First-principles data

- InAlN2 (space group Pmc21): r²SCAN (remark: no self-trapped carrier was found) EST (hole) 0.00 eV
- AlB2-type HfB2: r²SCAN shear modulus of elasticity 252 GPa, modulus of elasticity 570 GPa [expt.: shear modulus = 223 GPa (ceramic), Young's modulus = 581 GPa (polycrystal, 97.2% dense, micro-indentation at 3 N)]
- Fe15CoP64 (space group C2): r²SCAN (remark: the magnetic order is undecided) net magnetic moment μ 0.00 μB/atom
- Ca3Al2O6 (space group I4/mmm, #139), ion: O, by: vacancy, directions: 3: a learned potential (on structures that it relaxed and DFT didn't) Em(V_O) for 3D percolation (MLIP) 3.59 eV
- LaGd7Nb8O32 (space group C2, #5): r²SCAN computed E_gap 4.15 eV
- Cu2SnTeS2 (space group Cmc21, #36), (310) facet: r²SCAN E_surf 0.32 J m-2
- ReGe2 (space group Pnma, #62), (100) facet: r²SCAN E_surf 0.91 J m-2
- Sc2WRu3 (space group Cmmm, #65): r²SCAN enthalpy of formation -0.47 eV per atom
- CrOF (space group Pmmn, #59), (001) facet: r2SCAN+rVV10 ionisation energy 6.97 eV
- ScHf6N8 (space group Fm-3m), (100) surface: r²SCAN r²SCAN adsorption energy of H -0.54 eV, r²SCAN adsorption energy of S -0.93 eV, r2SCAN-calculated ΔΔE_ads(H − S) 0.39 eV
- Ti4AlSi7 (space group I-4m2): r²SCAN ρ_calc 4.00 g cm⁻³, E_hull (compound itself excluded from the hull) -9 meV/atom, cohesive energy of the solid 5.14 eV per atom, DOS at the Fermi level 0.27 per eV per atom
- CaIrIn (space group Pnma, #62): r²SCAN net magnetic moment μ 0.00 μB/atom
- BaIn (space group Cmcm, #63), (001) facet: r²SCAN work function Φ 2.69 eV
- Ga2VO4 (space group Imma, #74): r2SCAN+U+rVV10 maximum local magnetic moment 2.14 μB, magnetisation μ0M 0.00 T, magnitude of the spin polarization at the Fermi level 0.00 %, energy of the lowest non-ferromagnetic order relative to the ferromagnetic state -123 meV per magnetic atom
- ErPaO4 (space group P4/mmm, #123): DD-r2SCANH (remark: 4f levels left out) Eg^dir − Eg (DD-r2SCANH) 0.26 eV
- HfNi4Au (space group F-43m, #216), (100) facet, spin polarisation off: PBEsol E_surf 2.54 J m-2
- V6GaGe (space group Pm-3, #200): r²SCAN ρ_calc 6.86 g cm⁻³, E_hull (compound itself excluded from the hull) 25 meV/atom, cohesive energy of the solid 4.65 eV per atom, DOS at the Fermi level 1.18 per eV per atom
- Fe2Ni5Al (space group I4/mmm, #139), (114) facet: RPBE energy of adsorption of OH (GGA-RPBE) -0.36 eV, RPBE adsorption energy of Cl -1.23 eV, ΔE(*Cl) − ΔE(*OH) (GGA-RPBE) -0.864 eV
- Ba3ZnGe2 (space group P21/c, #14): r2SCAN+rVV10 Wulff shape elongation 1.03, flatness of the Wulff polyhedron 1.05, relative area of the most exposed facet family in the Wulff construction 31 %, mean surface energy of the equilibrium morphology 0.62 J m-2, E_form (5 nm NP) -0.387 eV per atom, Wulff shape sphericity Ψ 0.94
- Tm4Ni3Ga (space group Pmm2, #25), (001) facet: r²SCAN (remark: on the first side of (001), N next to Tm, H to Ni and Tm) activation barrier Ea for NH3(ads) dissociation calculated with the r2SCAN functional 0.60 eV, r2SCAN final-state (FS) energy of NH3 split into neighbouring adsorbates -2.18 eV, DFT-r2SCAN transition-state energy for bond cleavage in NH3 -0.256 eV
- Ir3Ge4 (space group C2/m, #12), (20-1) facet: r²SCAN E_surf 1.25 J m-2
- LaMnSi (space group P4/nmm): r²SCAN E_surf for the lowest-energy termination of the most easily formed face 0.62 J m-2, work function Φ for the most stable facet and termination 2.40 eV
- Cu2InAlSeS3 (space group P1, #1): r2SCAN+rVV10 atomic volume 20.3 Å3/atom
- Cd2GeS4 (space group I-42m, #121): r²SCAN ρ_calc 3.98 g cm⁻³, E_hull (compound itself excluded from the hull) -3 meV/atom, cohesive energy of the solid 3.19 eV per atom